monoclinic Y3Zr3SbAs5 (space group Cm, no. 8) / DFT (PBEsol) / volume per atom: 22 Å^3/atom
monoclinic RbVOBr2Cl2 (space group C2, no. 5) / PET-OMat-S (machine-learned potential) (remark: doubtful: it relaxed to a cell whose proportions differ from the given one's by over 8%) / volume per atom: 33 Å^3/atom
monoclinic InGa3AlAs2Sb3 (space group Cm, no. 8), external pressure of 3 GPa / CAM-B3LYP / theoretical lowest direct bandgap: 3.767 eV
orthorhombic Ag10SiGe (space group Imm2, no. 44) / DFT (r2SCAN) / volume per atom: 17 Å^3/atom
ZrCo2Sb2 (space group I4/mmm) / r²SCAN+rVV10 / DOS within ~0.2 eV of E_F: 0.418 states/eV per atom / DOS spin polarization near E_F: -23.41 % / maximum atom-resolved spin moment: 0.777 Bohr magnetons
Pd2P4S5O7 (space group P1) / DFT (r2SCAN) (remark: doubtful: the cell and its end members may not have kept one structure) / mixing energy relative to PdP2O6 and PdP2S6 in the Pmna structure: -3.846 meV atom⁻¹
rhombohedral CoNi2Cu (space group R-3m, no. 166) / DFT (r2SCAN) / magnetic moment: 0.8 μB per atom
orthorhombic copper germanium telluride (Cu2GeTe3) (space group Imm2, no. 44) / SG4 / volume per atom: 26 Å^3/atom
BeHg3S4 (space group P-43m) / PET-OMAD-S (machine-learned potential) / volume per atom: 22 Å^3/atom
hexagonal VCoGe (space group P63/mmc, no. 194), -1.6% isotropic strain within the (0001) plane / PET-OMAD-S (machine-learned potential) / lowest zone-center optical phonon frequency (negative if imaginary): 87.01 cm^-1
monoclinic CdZn3Hg2S5Se (space group Cm, no. 8) / PET-MAD-S 1.6 (machine-learned potential) (remark: without LO-TO splitting) / highest-frequency Γ mode without LO–TO splitting: 316 cm^-1
zinc-blende silicon carbide, -0.5% isotropic strain within the (111) plane / DFT (r2SCAN) / volume per atom: 10 Å^3/atom [measured: unstrained SiC (F-43m): volume 10.35 Å³/atom (diffraction)]